Calculations on SnSiS4 (space group P-4m2) with r2SCAN+rVV10 yield a V/N of 23.3 Å³ per atom.

Calculations on orthorhombic Ga₂AsSb (space group No. 46) with PET-MAD-S 1.6 (machine-learned potential) yield a V/N of 25.8 Å³ per atom.

With PET-OMat-S (machine-learned potential), we obtain for W3Ru3AlSi2 (space group P-62m) (at 8 GPa) a V/N of 14.0 Å³ per atom.

Calculations on rhombohedral InGaMgO₄ (space group No. 160) with DFT-PBE yield a V/N of 12.3 Å³ per atom.

Calculations on NaBe2BO3F2 (space group R32) with DFT-PBE yield a V/N of 11.1 Å³ per atom. In experiments on NaBe2BO3F2 (C2), the volume is 10.66 Å³/atom (diffraction).

With PBE+D3(BJ), we obtain for TaNb3S4Se4 (space group P3m1) (+3.6% biaxial strain in the (0001) plane) a V/N of 21.0 Å³ per atom.

Calculations on PbSbAsO6 (space group P312) (+2.4% biaxial strain in the (0001) plane) with DFT (LDA) yield a V/N of 13.6 Å³ per atom.

With SevenNet-0 (machine-learned potential), we obtain for tetragonal Hf₃NbO₈ (space group No. 115) a V/N of 11.2 Å³ per atom.

With CHGNet 0.3.0 (machine-learned potential), we obtain for tetragonal Sr₂CdAlBi₄ (space group No. 119) (-1.5% (001) biaxial strain) (remark: doubtful: it relaxed to a cell whose proportions differ from the given one's by over 8%) a V/N of 31.5 Å³ per atom.

Calculations on orthorhombic NbMoO₅ (space group No. 38) with DFT-PBEsol yield a V/N of 13.4 Å³ per atom.

Calculations on orthorhombic HfNbTi₂O₈ (space group No. 21) with DFT-PBE yield a V/N of 12.8 Å³ per atom.

With DFT (r2SCAN), we obtain for tetragonal La₂ScAlO₆ (space group No. 123) a V/N of 12.1 Å³ per atom.

Calculations on trigonal caesium hexafluorozirconate (space group No. 164) with PET-OMat-S (machine-learned potential) yield a V/N of 21.0 Å³ per atom. Experiment gives it a volume of 19.81 Å³/atom (diffraction).

Calculations on wurtzite ZnSe (space group P63mc) (started as wurtzite) with Stillinger-Weber (force field) yield a V/N of 22.8 Å³ per atom. In the lab, it shows a volume of 22.39 Å³/atom (diffraction).

With DFT-PBEsol, we obtain for trigonal CoAg₂Al (space group No. 156) (under uniaxial strain of +0.75% in the [11-20] direction) a V/N of 14.6 Å³ per atom.

Calculations on tetragonal Sr₂TiSnO₆ (space group No. 123) with DFT-PBE yield a V/N of 13.0 Å³ per atom.

Calculations on rhombohedral Fe₂PBr (space group No. 166) (under 3 GPa) with DFT-PBE yield a V/N of 14.9 Å³ per atom.

With DFT-PBE, we obtain for tetragonal ZnHgSe₂ (space group No. 115) a V/N of 27.0 Å³ per atom.

With DFT-PBEsol, we obtain for hexagonal MoWN₂ (space group No. 187) (+1% (0001) biaxial strain) a V/N of 10.2 Å³ per atom.

Calculations on NaCl-type mercuric telluride with PET-OMat-S (machine-learned potential) yield a V/N of 29.1 Å³ per atom. In experiments on HgTe (F-43m), the volume is 34.01 Å³/atom (diffraction).

With DFT-PBEsol, we obtain for orthorhombic In₃GaPSb₂As (space group No. 25) (under uniaxial strain of -3% in the [001] direction) a V/N of 28.8 Å³ per atom.

Calculations on rhombohedral TiSi₄C₅ (space group No. 160) (-2% (0001) biaxial strain) with GFN1-xTB (tight binding) yield a V/N of 11.0 Å³ per atom.

With DFT-PBEsol, we obtain for trigonal YLuAl₂O₆ (space group No. 164) (+2% (10-10) biaxial strain) a V/N of 11.7 Å³ per atom.

With PET-OMat-S (machine-learned potential), we obtain for alpha-PbO2 (space group Pbcn) a V/N of 14.4 Å³ per atom. In experiments on PbO2 (Pbcn), the volume is 13.49 Å³/atom (diffraction).